PbSeTeZn in R3m; DFT (PBE) (remark: doubtful: the cell is unstable against strain in DFT); elastic constant C11 53.21 GPa; elastic constant C12 20.39 GPa; elastic constant C13 13.51 GPa; elastic constant C33 29.84 GPa; elastic constant C44 -9.08 GPa
Co2Ni9Pt in P4/mmm; PET-OMat-S (machine-learned potential); volume 11.2 Å³ per atom
MnTe in Fm-3m; MACE-MPA-0 (machine-learned potential) (remark: not the ground state); volume 24.2 Å³ per atom [measured: MnTe (P63/mmc): volume = 24.89 Å³/atom (diffraction)]
galena (PbS) in Fm-3m, biaxial ε∥ = +2.25%, (001) plane; DFT-LDA; lowest optical phonon at the zone centre (negative if imaginary) 17.55 cm⁻¹
N3NbTa3Zr2 in Cm, biaxial ε∥ = +0.5%, (001) plane; DFT (PBEsol); density of states within about 0.2 eV of the Fermi level 0.324 states/eV per atom; energy relative to the unstrained cell 0.953 meV/atom; mean in-plane stress, positive in tension 2.216 GPa
NZr in P-6m2; DFT (PBEsol); volume 12.1 Å³ per atom [measured: NZr (Fm-3m): volume = 11.99 Å³/atom (diffraction)]
GaSb, biaxial ε∥ = +1%, (001) plane; DFT (PBE); energy relative to the unstrained cell 1.323 meV/atom; mean in-plane stress, positive in tension 0.708 GPa
chalcopyrite As2GeMg; DFT (PBEsol); elastic constant C33 67.74 GPa; elastic constant C44 36.17 GPa; Poisson's ratio (Hill average) 0.311; longitudinal speed of sound in a polycrystal 4.669 km/s; transverse speed of sound in a polycrystal 2.443 km/s; elastic Debye temperature 279.5 K
B1 ClRb; DFT (PBEsol); calculated band gap 4.73 eV [measured: band gap = 8.2 eV (NaCl type)]
Bi2Cd in I4_122; DFT (PBE) (remark: doubtful); density of states within about 0.2 eV of the Fermi level 0.123 states/eV per atom
WMoSe2Te2 in Pm; DFT (PBE); calculated band gap 0.00 eV
Cd2SSe in P-4m2, biaxial ε∥ = +1.5%, (001) plane; PBE0@PBE; calculated smallest direct gap 2.297 eV